Simulation summary

Crystal  Space group  Case  Theory  Remark  Result  measured
HgAl$_4$Sb$_4$Te  No. 160  -  PET-OMAD-S (machine-learned potential)  -  compression modulus 50 GPa  -
GeSe  P63/mmc  +1.2% biaxial strain in the (10-10) plane  DFT-LDA  -  DOS near E$_F$ (about ±0.2 eV) 0.254 states/eV per atom; mean magnitude of the group velocity on the Fermi surface 5.382 10⁵ m/s; strain energy 2.224 meV/atom; direction-averaged in-plane stress σ$_{ip}$ (positive for tension) 1.386 GPa  -
Ru3Pd3Al5Sn  Cmm2  +1% biaxial strain in the (001) plane  SCAN  -  DOS near E$_F$ (about ±0.4 eV) 0.214 states/eV per atom  -
HfSnPtTe$_6$  No. 156  at p = 1.5 GPa  r2SCAN+D3(BJ)  -  average volume per atom 28.2 Å^3/atom  -
Co$_4$Pt$_5$Cu  No. 123  -  EAM (force field)  -  Hill shear modulus 63.86 GPa; VRH Young's modulus 175.1 GPa; elastic stiffness constant C$_{11}$ 332.0 GPa; elastic stiffness constant C$_{12}$ 158.4 GPa; elastic stiffness constant C$_{13}$ 204.0 GPa; elastic stiffness constant C$_{33}$ 251.8 GPa  -
Sc$_6$Co$_2$Ru$_3$  No. 71  -  r2SCAN meta-GGA  -  Θ$_D$ (elastic) 349.8 K  -
C$_3$H$_3$N$_7$O$_3$  No. 2  -0.8% biaxial strain parallel to (100)  r2SCAN+D3(BJ)  -  average volume per atom 10.5 Å^3/atom  unstrained C3H3N7O3 (P-1): volume = 10.86 Å³/atom (150 K, diffraction)
AlVO4  Cmcm  -  r2SCAN meta-GGA  -  formation energy per atom -2.88 eV atom⁻¹  -
Mg4MnCd3S4Te4  Cm  +4.5% uniaxial strain along [010]  r2SCAN meta-GGA  -  lattice parameter a 13.87 Å; unit-cell parameter b 9.090 Å; cell parameter along the c axis 10.04 Å; calculated density 4.083 g/cm³; avg. NN distance r$_{NN}$ 2.567 Å; shortest Mg nearest-neighbour distance 2.438 Å  -
VPd$_7$  No. 139  +1% biaxial strain parallel to (110)  r2SCAN meta-GGA  -  strain energy 3.025 meV/atom; direction-averaged in-plane stress σ$_{ip}$ (positive for tension) 3.224 GPa  -
ordered Hf$_2$Fe$_2$CuRhAl$_{0.5}$In$_{1.5}$  No. 42  -  PBEsol+DMFT  -  largest paramagnetic-state d-shell local moment at long times 0.795 μB; highest instantaneous on-site magnetic moment of the d electrons 1.837 μB; quasiparticle mass enhancement 1.881  -
Tl$_2$MnSiTe$_4$  No. 121  -  DFT-LDA  -  maximum site-projected spin moment 4.637 μB  -
LuGaB$_2$O$_6$  No. 148  +3% biaxial strain parallel to (0001)  SevenNet-0 (machine-learned potential)  -  average volume per atom 10.4 Å^3/atom  -
Hf2N2Se  Immm  -  DFT (PBEsol)  doubtful: two programs disagree under PBEsol  193 nm refractive index 2.196  -
InZrCu4  F-43m  -  revTPSS  -  formation energy per atom -0.16 eV atom⁻¹  -
Y$_2$Ni$_2$Ga$_3$  No. 12  under +1.5% shear between [010] and [001]  r2SCAN meta-GGA  -  computed band gap 0.00 eV  -